Calculated properties

Crystal; Symmetry; System; Theory; Remark; Result; measured
GaBNP; -; neutral gallium vacancy (V_Ga) in a sheet, 32-atom cell; SCAN+rVV10; doubtful; net spin moment of the cell 1 μB; -
orthorhombic ZrPt4Hg2Au2; Imm2; -; r²SCAN; -; calculated band gap 0.00 eV; -
orthorhombic CuHgSI; Pna21; neutral native sulfur interstitial (S_i), 32-atom cell, from the pure elements; GGA-PBEsol; -; defect formation energy 1.07 eV; -
YAgAl; P31m; neutral Y vacancy, 54-atom cell, from the pure elements; GGA-PBEsol; -; defect formation energy 2.96 eV; -
rhombohedral Ti3TaWC5; R3m; neutral carbon vacancy (V_C) (site 4 of 5), 40-atom cell, from the pure elements; r²SCAN+rVV10+SOC; doubtful: it includes the strain energy of another functional's geometry; defect formation energy 0.19 eV; -
cubic Cs2AgPbCl6; Fm-3m; -; r²SCAN; -; calculated band gap 0.00 eV; -
orthorhombic Co2Cu5Al; Pmm2; -; r²SCAN; -; net moment 0.39 μB per atom; -
trigonal LuCuAl; P31m; -; GGA-PBEsol; -; density of states within about 0.4 eV of the Fermi level 0.501 states/eV per atom; -
tetragonal Ta3W; P4/mmm; substitutional hafnium on the tungsten site (Hf_W), 1 in 8; HSE; -; substitution energy 0.54 eV; -
Al4PAsSb2; Amm2; Se substituting for P, 1 in 4; r²SCAN; doubtful; substitution energy 0.53 eV; -
trigonal Ni3Au3InSn5; P3m1; neutral nickel vacancy (V_Ni) (site 2 of 3), 36-atom cell; r²SCAN; -; density of states within about 0.4 eV of the Fermi level 0.429 states/eV per atom; -
hexagonal KZnP; P63/mmc; substitutional arsenic on the phosphorus site (As_P), 1 in 8; TM; doubtful: it includes the strain energy of another functional's geometry; substitution energy 0.00 eV; -
delta-AuSn; P63/mmc; substitutional ruthenium on the gold site (Ru_Au), 1 in 16; r²SCAN; -; density of states within about 0.4 eV of the Fermi level 0.348 states/eV per atom; -
monoclinic Mn3Fe6CoNi5; Cm; -; r²SCAN; doubtful; energy of mixing from MnFe2Co2 and MnFe2Ni2 in the R-3m structure 3.075 meV/atom; -
tetragonal La4AgAl; P4/mmm; (110) face, 8.2 Å film; vdW-DF-cx; -; density of states within about 0.2 eV of the Fermi level 1.293 states/eV per atom; -
rhombohedral ordered GeHf0.5Ti0.5O3; R3m; -; MACE-MPA-0 (machine-learned potential); -; bulk modulus 99 GPa; -
La2Au4GaSi3; P-4m2; -; rVV10; -; density of states within about 0.4 eV of the Fermi level 0.371 states/eV per atom; -
tetragonal CsAgCdTe2; I-4m2; (100) face, 6.8 Å film; N12-SX; -; ionization potential 3.79 eV; -
TiFeCoSn; F-43m; -; PBEsol+SOC; -; calculated band gap 0.00 eV; -
rhombohedral Ba6RuOsN6O; R3; -; HSE; -; net moment 0.13 μB per atom; -
rhombohedral lead metastannate; R-3; (11-20) face, 5.5 Å film; HSE12s+SOC; -; calculated smallest direct gap 3.958 eV; bulk PbSnO3 (Fd-3m): band gap 2.8 eV (powder, UV-vis diffuse reflectance)
AsO2; Pnma; sheet, 1 layer; r²SCAN+D3(BJ); -; ionization potential 9.02 eV; -
monoclinic LaCu2Bi2S2O4; C2/m; substitutional iodine on the sulfur site (I_S), 1 in 8; HSE06+D3(BJ); -; density of states within about 0.4 eV of the Fermi level 0.202 states/eV per atom; -
tetragonal Pd4P; I41/a; (110) face, 3.6 Å film; v2-sregTM; -; work function 4.76 eV; -
monoclinic ordered Cd0.75Hg0.25Se; Pm; neutral selenium vacancy (V_Se) (site 3 of 4), 32-atom cell; HSE; -; "calculated widest gap near the Fermi level 1.787 eV; calculated gap between filled and empty levels 1.787 eV"; -
tetragonal TiTaNb2N4; P4mm; (110) face, 10.8 Å film; GGA-PBEsol; -; work function 3.10 eV; -
Nb2WMo; Fm-3m; (110) surface, 9.0 Å film; LDA; -; work function 4.35 eV; -
orthorhombic B4AlSb2PAs2; Imm2; -; BEEF-vdW; -; "hole mass (harmonic mean over directions) 0.229 m_e; energy of mixing from B4AlP3As2 and B4AlSb3As2 in the Imm2 structure 2.058 meV/atom"; -
trigonal SrMgZnSb2O8; P3; -; optB88-vdW; doubtful: it includes the strain energy of another functional's geometry; energy of mixing from SrMg2Sb2O8 and SrZn2Sb2O8 in the P-3 structure 0.335 meV/atom; -
Au4Ag5In; -; (100) film, about 7 Å thick (on the ordered crystal's own axes), with Li for the outermost Ag; HSE; doubtful; density of states within about 0.2 eV of the Fermi level 0.200 states/eV per atom; -
monoclinic LaIrO4; P21/c; (001) face, 3.7 Å film; BEEF-vdW; doubtful: it includes the strain energy of another functional's geometry; surface energy 0.82 J/m²; -
Mn2Ir2Co2GaSi; P-4m2; -; rev-vdW-DF2; -; "density of states within about 0.4 eV of the Fermi level 0.426 states/eV per atom; spin polarisation near the Fermi level 74.66 %; largest spin moment on one atom 3.240 μB"; -